Simulation summary

Crystal & Symmetry & System & Theory & Remark & Result & observed \\
\hline
tetragonal TiCrN2 & P4/mmm, tetragonal & biaxially strained by -1.2% in the (110) plane & LDA & - & theoretical band gap 0.00 eV & - \\
monoclinic Ge5Si2C3 & Cm, monoclinic & under an applied pressure of 12 GPa & LDA & - & theoretical band gap 0.00 eV & - \\
tetragonal LiMnNbO4 & P4322, tetragonal & - & PBE+U & - & lattice constant a 6.273 Å; lattice constant c 8.638 Å & a = 6.186, c = 8.531 Å (powder, X-ray diffraction) \\
monoclinic RuNi3Ge2Si2 & Pm, monoclinic & ε_biax = -3% in the (001) plane, all other strains zero & PBEsol & - & mean distance to the nearest neighbour 2.291 Å; shortest distance from Ge to its first shell of neighbours 2.304 Å; longest distance from Ge to its first shell of neighbours 2.624 Å & - \\
monoclinic Ge8SSe3Te4 & Pm, monoclinic & - & rev-vdW-DF2 & - & energy of formation -0.16 eV per atom & - \\
A15 Cr3Si & - & - & PBE & doubtful: it includes the strain energy of another functional's geometry & energy of formation -0.34 eV per atom & formation enthalpy = -33 kcal/mol (298 K) \\
spinel MgRh2O4 & - & - & PBE & - & theoretical band gap 1.08 eV & - \\
gamma′-WCo3 & - & - & r2SCAN+rVV10 & - & net moment 0.25 μB per atom & - \\